DFT results

| Compound | Space group | Case | experiment | Functional | V/N [Å³/atom] |
|---|---|---|---|---|---|
| rhombohedral MgZnSn2O6 | R3 | +2.4% (0001) biaxial strain | - | PBEsol | 11.7 |
| Sn2S3Te | C2 | at 0.5 GPa | - | PBEsol | 28.7 |
| tetragonal CdPb4Se5 | I-4m2 | - | - | PET-MAD-S 1.6 (machine-learned potential) | 37.1 |
| tetragonal K2PtH4 | I4/mmm | - | - | PBE | 18.9 |
| orthorhombic Ru3Ir | Pmm2 | +1.5% (001) biaxial strain | - | PET-OMat-S (machine-learned potential) | 14.2 |
| LaTe2 | Pmmn | - | LaTe2 (P4/nmm): volume 31.74 Å³/atom (diffraction) | r²SCAN+D3(BJ) | 31.7 |
| rhombohedral Sb2SeTe2 | R3m | -0.5% [1-100] uniaxial strain | unstrained Sb2SeTe2 (R-3m): volume 30.32 Å³/atom (302 K, diffraction) | PET-MAD-S 1.6+D3(BJ) (machine-learned potential) | 30.6 |
| tetragonal ordered In0.5Al0.5N | P-4m2 | - | - | PET-MAD-S 1.6 (machine-learned potential) | 12.8 |
| cubic Ba2SnTiO6 | Fm-3m | +2% (001) biaxial strain | - | PBE | 14.1 |
| RhRu2Ag | P3m1 | - | - | PW91 | 14.8 |
| tetragonal CSi3 | P-4m2 | at 9 GPa | - | GFN1-xTB (tight binding) | 15.1 |
| VTa2NbO8 | Cmm2 | +1% biaxial strain in the (001) plane | - | SevenNet-0 (machine-learned potential) | 12.2 |
| TiAl2 | Cmcm | - | TiAl2 (Cmmm): volume 16.09 Å³/atom (diffraction) | MACE-MPA-0 (machine-learned potential) | 15.9 |
| trigonal MgCdZn2S4 | P3m1 | -3% [0001] uniaxial strain | - | PBEsol | 21.1 |
| ScNbC2 | R-3m | - | - | PBEsol | 11.5 |
| Li4CaCdGe2 | R-3m | - | - | PBE | 18.1 |